DFT results

Within r2SCAN meta-GGA, GeSi2 (I-4m2) ([001] axis strained uniaxially by +1.2%) is found to have a volume of 21.0 Å3/atom.
Within WC, ordered Sn0.25Si0.75 (P-4m2) (under 1 GPa) is found to have a volume of 22.9 Å3/atom.
Al3Nb2Ni (R-3m) was studied in MS-B86bl, where its volume equals 14.9 Å3/atom.
AlC2Hf4P (P-6m2) was studied in PET-MAD-S 1.6 (machine-learned potential), where its volume equals 15.7 Å3/atom.
Mg2YZn4 (I4/mmm) was studied in DFT (PBEsol), where its volume equals 17.8 Å3/atom.
ordered MgS0.5Se0.5 (I-42d) was studied in PET-OMat-S (machine-learned potential), where its volume equals 25.0 Å3/atom.
Within HSE06 hybrid DFT, AlAs3B2 (Cm) is found to have a volume of 16.5 Å3/atom.
Within PET-OMat-S (machine-learned potential), Nb3C (Cmcm) is found to have a volume of 14.7 Å3/atom.
Si3Ge2Sn (P3m1) (-1.6% uniaxial strain along [0001]) was studied in GFN1-xTB (tight binding), where its volume equals 23.9 Å3/atom.
NaLiClBr (Pmm2) was studied in r2SCAN meta-GGA, where its volume equals 27.0 Å3/atom.
Within r²SCAN+D3(BJ)-ATM, InGa2Al3As6 (P3m1) (+1.5% biaxial strain in the (0001) plane) is found to have a volume of 24.0 Å3/atom.
Within PET-OMAD-S (machine-learned potential), Cl6CsLaNa2 (R3) is found to have a volume of 29.9 Å3/atom.
As4Rh4SSe3 (R3) was studied in HSE06 hybrid DFT, where its volume equals 17.1 Å3/atom.
Within HISS, AgZn2Ga (R3m) is found to have a volume of 16.3 Å3/atom.
Within DFT (PBEsol), CMo2Si2Sr (P4/mmm) is found to have a volume of 16.2 Å3/atom.
LaGaSi2 (P-3m1) was studied in optPBE-vdW, where its volume equals 22.1 Å3/atom.
Within PET-OMat-S (machine-learned potential), AlAs3In3Sb (Cm) is found to have a volume of 29.6 Å3/atom.
Ni4Pt (I4/m) was studied in DFT (PBEsol), where its volume equals 11.4 Å3/atom.
Within rVV10, BiBr3 (C2/m) is found to have a volume of 35.6 Å3/atom. Experimentally, BiBr3 (C2/m) has a volume of 36.37 Å³/atom (diffraction).
Within DFT (PBEsol), Cu2GeHgS2Te2 (C2) ((010) biaxial strain, ε = -1%) is found to have a volume of 23.2 Å3/atom.
O5V2 (P-1) was studied in HSE06 hybrid DFT (remark: doubtful: it relaxed to a cell whose proportions differ from the given one's by over 8%), where its volume equals 14.1 Å3/atom. Experimentally, O5V2 (Pmmn) has a volume of 12.80 Å³/atom (292 K, diffraction).
Cs4H4PdPt (Cmmm) was studied in PET-OMat-S (machine-learned potential), where its volume equals 28.0 Å3/atom.
CN2Ta2Zr (Pm) was studied in r2SCAN meta-GGA, where its volume equals 12.3 Å3/atom.
AsGeRh2Y (I4mm) was studied in r2SCAN meta-GGA, where its volume equals 17.3 Å3/atom.